Simulation summary

rutile germanium dioxide, [001]–[100] shear strain: +5.4% by MACE-MPA-0 (machine-learned potential) (remark: without LO-TO splitting) => highest phonon wavenumber at q = 0 (without LO–TO splitting) 778 1/cm [expt.: unstrained GeO2 (rutile-type, P42/mnm): highest zone-centre phonon 873 cm⁻¹ (300 K, micro-Raman spectroscopy)]
Ag2 Ga2 S1 Se1 Te2 (space group P1, No. 1) by MS-PBEl => electron band mass 0.08 m0
As1 Ga1 In3 P3 (space group Pm, No. 6), at 2 GPa by HSE06 => theoretical minimum direct band gap 1.360 eV
Co2 P2 Zr1 (space group P-3m1, No. 164), ε_[11-20] = +1%, uniaxial by r2SCAN => density of states within about 0.2 eV of the Fermi energy 0.812 states/eV per atom, elastic strain energy 0.875 meV atom⁻¹, applied uniaxial stress (σ > 0 for tension) 2.027 GPa
KLuO2 (space group P63/mmc) by SevenNet-0 (machine-learned potential) => volume 15.5 Å3/atom
Mg1 N4 Sc2 Sn1 (space group I-42m, No. 121) by HSE12s => electron band mass 0.34 m0
CsCl-type MnRh, (110) biaxial strain, ε = +2.4% by HSE06 => theoretical bandgap energy 0.00 eV
Sr3Zn3BiAs2H3 (space group R3), at 5 GPa by HSE06 => lattice constant a 7.348 Å, c-axis lattice parameter 14.11 Å, density ρ 6.199 g/cm^3, average nearest-neighbor distance 2.099 Å, min. Sr–1NN distance 2.455 Å, d_max from Sr to its first coordination shell 2.504 Å
La2 Mn1 Ru3 (space group R-3m, No. 166) by r2SCAN => theoretical bandgap energy 0.00 eV
Ge2 Si3 Sn3 (space group Cm, No. 8) by PBEsol => density of states within about 0.4 eV of the Fermi energy 0.088 states/eV per atom, maximum zone-centre vibrational frequency of the computational cell 357.0 1/cm, E_mix (ref. Si₃Ge and Sn₃Ge, both C2/m) 86.19 meV atom⁻¹
Bi2 S3 Te1 (space group P1, No. 1) by PBEsol => E_f -0.23 eV/atom
Co2 Ni1 Pt1 (space group I4/mmm, No. 139), (100) biaxial strain, ε = -1% by HSE06 => volume 12.9 Å3/atom
HgTe (space group P3221), -2% biaxial strain in the (11-20) plane by HSE06 => theoretical minimum direct band gap 1.245 eV, elastic strain energy 3.360 meV atom⁻¹, ⟨σ∥⟩ (tension positive) -0.781 GPa [expt.: unstrained HgTe (F-43m): band gap 0.0 eV (300 K)]
As4 Ga3 In1 (space group Pm, No. 6) by PBEsol+D3(BJ) => theoretical bandgap energy 0.00 eV [expt.: In0.25Ga0.75As (alloy, F-43m): band gap 1.18 eV (film, strained on GaAs, optical measurement)]
As1 B2 In2 Sb3 (space group P-4m2, No. 115) by PBEsol => elastic Debye temperature θD 250.3 K
CoPSe (cobalt phosphoselenide) (space group P2₁3, No. 198) by PBEsol (remark: doubtful) => mean electronic dielectric constant ε∞ 23.84, direction-averaged n(0) 4.883
Ca2LaS3 (space group P-3m1) by HSE06 => density of states within about 0.2 eV of the Fermi energy 0.218 states/eV per atom, polycrystalline shear modulus in the Voigt-Reuss-Hill approximation 42.72 GPa, Hill Young's modulus EH 105.8 GPa, single-crystal elastic constant C11 119.9 GPa, single-crystal elastic constant C12 35.17 GPa, single-crystal elastic constant C13 45.64 GPa
B2NP (space group P-4m2), -3% biaxial strain in the (110) plane by PET-OMat-S (machine-learned potential) => volume 8.2 Å3/atom
tetragonal lanthanum fluoride selenide by PBEsol => harmonic mean of the directional hole effective masses 0.455 m0, polycrystalline shear modulus in the Voigt-Reuss-Hill approximation 42.46 GPa, Hill Young's modulus EH 110.2 GPa, single-crystal elastic constant C11 145.8 GPa, single-crystal elastic constant C12 65.44 GPa
Si1 Ti5 (space group Cmmm, No. 65) by HSE06 => density of states within about 0.4 eV of the Fermi energy 0.689 states/eV per atom
Mg1 Rh1 (space group R-3m, No. 166) by r2SCAN => density of states within about 0.4 eV of the Fermi energy 0.649 states/eV per atom, polycrystalline shear modulus in the Voigt-Reuss-Hill approximation 67.27 GPa, Hill Young's modulus EH 172.1 GPa, single-crystal elastic constant C11 225.9 GPa, single-crystal elastic constant C12 87.03 GPa, single-crystal elastic constant C13 76.78 GPa
BiSbSSe2 (space group P3m1) by GW (G0W0@r2SCAN) => theoretical bandgap energy 0.65 eV
K1 Na1 O2 Tl2 (space group Cm, No. 8) by HSE06 => volume 22.5 Å3/atom
InSb3STe2Se3 (space group Cm) by GW (G0W0@HSE06) => theoretical bandgap energy 0.68 eV